compound; symmetry; case; observed; functional; remark; result
V2HfO6 (110); C2/m; 6.5 Å film; -; HSE06 hybrid DFT; -; γ_surf 0.63 J/m^2
Zn12Y; C2/m; Au-for-Zn substitution (Au_Zn) (site 3 of 3), 1 in 24; -; r2SCAN meta-GGA; -; mean density of states in a window of roughly ±0.4 eV centred on EF 0.221 states/eV per atom
IrCo2; C2/m; (001) surface, 17.5 Å film; -; GAM; doubtful; γ_surf 2.36 J/m^2
Sc3CuO; Cmcm; (110) surface, 12.5 Å film; -; HISS; doubtful: it includes the strain energy of another functional's geometry; γ_surf 1.45 J/m^2
AgPdZrMg; F-43m; neutral Mg antisite on the Zr site (Mg_Zr), 32-atom cell, from the pure elements; -; r2SCAN meta-GGA; -; E_f 0.02 eV
Ga3In3P2As4; P1; neutral In antisite on the As site (In_As) (site 1 of 4), 24-atom cell, from the pure elements; -; PET-MAD-S 1.6 (machine-learned potential); -; E_f 2.30 eV
GaIn4As4Sb (100); I-4m2; 4.3 Å film; -; HSE06 hybrid DFT; -; IP 5.11 eV
Cu4NiPt4 (001); I4/mmm; 3.7 Å film; -; HSE06 hybrid DFT; -; computed E_gap 0.00 eV
BaScAu; P4/nmm; (101) surface, 12.1 Å film; -; r2SCAN meta-GGA; -; "average nearest-neighbor distance 2.921 Å; film thickness t from the outermost nuclear positions 11.07 Å; minimum nearest-neighbour distance 2.611 Å"
RhNb2 (101); I4/mcm; 6.0 Å film; -; vdW-DF-C09; -; WF 4.07 eV
Sn4Pd11Ta; Ama2; far pair; -; HSE06 hybrid DFT; doubtful: it includes the strain energy of another functional's geometry; pair interaction energy (negative = attractive) -0.422 eV
CuYMg; P-62m; -; a = 7.445, c = 3.995 Å; r2SCAN meta-GGA; -; "lattice constant a 7.469 Å; c-axis lattice parameter 3.968 Å"
NbMoSi; Pnma; neutral Si vacancy, 24-atom cell; -; r2SCAN meta-GGA; -; mean density of states in a window of roughly ±0.4 eV centred on EF 0.627 states/eV per atom
CoMnSe2; P-4m2; freestanding sheet, 3 layers; -; rVV10; doubtful; "mean density of states in a window of roughly ±0.2 eV centred on EF 0.933 states/eV per atom; spin polarisation in the vicinity of the Fermi level -8.64 %; maximum local spin moment 2.543 μ_B"
Zn4NiCo11C2; I4mm; -; -; DFT (PBEsol); -; "density 8.776 g/cc; average nearest-neighbor distance 2.126 Å; lattice constant a 5.204 Å; c-axis lattice parameter 13.87 Å; average Ni nearest-neighbor distance 1.882 Å; average Co nearest-neighbor distance 2.057 Å"
Si2GeSn; P-3m1; As-for-Ge substitution (As_Ge), 1 in 8; -; vdW-DF3-opt1; doubtful: it includes the strain energy of another functional's geometry; energy of substitution 0.48 eV
HgNaCsF6 (11-20); P312; 8.9 Å film; -; DFT (PBEsol); -; IP 7.61 eV
AlZn2CaSi; I-4m2; neutral Zn antisite on the Si site (Zn_Si), 25-atom cell; -; MS-B86bl; -; mean density of states in a window of roughly ±0.4 eV centred on EF 0.256 states/eV per atom
PbLa2I2; P-3m1; freestanding sheet, 2 layers; -; r²SCAN+D3(BJ); -; me* 0.30 mₑ
SnLa2Se5 (100); Pbam; 8.1 Å film; -; DFT (PBEsol); -; electron affinity χ 5.28 eV
FeIr2Pd; R3m; (11-20) surface, 4.0 Å film; -; HSE06 hybrid DFT; -; computed E_gap 0.00 eV
SnAg3; I4/mmm; -; SnAg3 (Pmmn): formation enthalpy -18.8 kJ/mol, or -0.0486 eV per atom (extrapolated from measurements at 327 to 427 K, at 298 K, by electromotive force measurements); BLYP; doubtful: it includes the strain energy of another functional's geometry; enthalpy of formation 0.15 eV/atom
Ag2PdO2; C2/m; -; -; GW (G0W0@r²SCAN); -; computed minimum vertical band gap 1.277 eV
Ga8Co2Mn; Cmmm; -; -; HSE06 hybrid DFT; -; "mean density of states in a window of roughly ±0.4 eV centred on EF 0.316 states/eV per atom; spin polarisation in the vicinity of the Fermi level 6.30 %; maximum local spin moment 3.245 μ_B"
V2PdCu; P4/mmm; -; -; r²SCAN+SOC; -; mean density of states in a window of roughly ±0.4 eV centred on EF 0.946 states/eV per atom
Ga5In3P2As6; P1; Pb-for-Ga substitution (Pb_Ga) (site 1 of 5), 1 in 10; -; r²SCAN+rVV10; doubtful; energy of substitution 1.56 eV
imiterite HgAg2S2 (010); -; 11.8 Å film; -; PBEsol+D3(BJ); -; electron affinity χ 4.44 eV
NiPt3Se8; R-3m; Co-for-Pt substitution (Co_Pt), 1 in 12; -; r2SCAN meta-GGA; -; mean density of states in a window of roughly ±0.4 eV centred on EF 0.221 states/eV per atom
KAg2PSe4; I-42m; (100) surface, 3.4 Å film; -; PET-OMat-S+D3(BJ) (machine-learned potential); -; γ_surf 0.31 J/m^2
KRbSb2S4; C2; neutral S interstitial (S_i), 32-atom cell, from the pure elements; -; r2SCAN meta-GGA; -; E_f 0.52 eV
MgZn3S3Se; P3m1; (11-20) surface, 9.7 Å film; -; DFT (PBEsol); -; IP 5.90 eV
Pt9MnZr2; P4/mmm; neutral Pt vacancy (V_Pt) (site 3 of 4), 24-atom cell; -; r²SCAN+rVV10; -; "mean density of states in a window of roughly ±0.4 eV centred on EF 0.512 states/eV per atom; spin polarisation in the vicinity of the Fermi level 9.09 %; total magnetic moment per cell 9.81 μ_B; maximum local spin moment 4.301 μ_B"